## hexagonal LaBr₃ (P6₃/mmc, No. 194)
PBEsol results
formation energy: -2.03 eV atom⁻¹
observed: LaBr3 (P63/m): formation enthalpy = -907.3 kJ/mol (powder, 298.15 K, solution calorimetry in HCl)

## monoclinic Ca₂HfBiO₆ (P2₁/c, No. 14)
SevenNet-l3i5 (machine-learned potential) results
Debye temperature ΘD from the average sound velocity: 434.8 K

## orthorhombic HfSc₂PdCu₂Zn₃ (Amm2, No. 38), biaxially strained by +0.75% in the (001) plane
r²SCAN results
density of states within about 0.2 eV of the Fermi energy: 0.710 states/eV per atom
elastic strain energy: 0.901 meV atom⁻¹
mean in-plane normal stress in the tension-positive convention: 0.898 GPa

## rhombohedral Mg₂LaBiO₆ (R3, No. 146)
r²SCAN results
bulk modulus B: 116 GPa

## monoclinic C₁₈H₈N₄O₂ (C2/m, No. 12), at 1 GPa
HISS results
computed electronic band gap: 2.94 eV

## tetragonal CoPt₂Ni₉ (P4/mmm, No. 123), -1.6% uniaxial strain parallel to [100]
r²SCAN results
computed electronic band gap: 0.00 eV

## trigonal Ti₂N₂Te (P3̄m1, No. 164)
PBEsol results
formation energy: -1.28 eV atom⁻¹

## monoclinic Cd₂Al₃GaSe₈ (C2, No. 5)
r²SCAN results
average electron effective mass: 0.20 m_e

## Hf3Ru2Ni (I4/mmm), I4/mmm order with 56% unlike pairs
HSE06 results
computed electronic band gap: 0.00 eV

## C3H12AlN (R3m)
optB88-vdW results
average electron effective mass: 1.80 m_e

## tetragonal Pd₄Ge (P4/nbm, No. 125)
PET-OMAD-S (machine-learned potential) results
remark: without LO-TO splitting
highest phonon wavenumber at q = 0 (without LO–TO splitting): 263 1/cm

## triclinic C₁₄H₁₄N₄S₆ (P1̄, No. 2)
r²SCAN+D3(BJ) results
formation energy: -0.04 eV atom⁻¹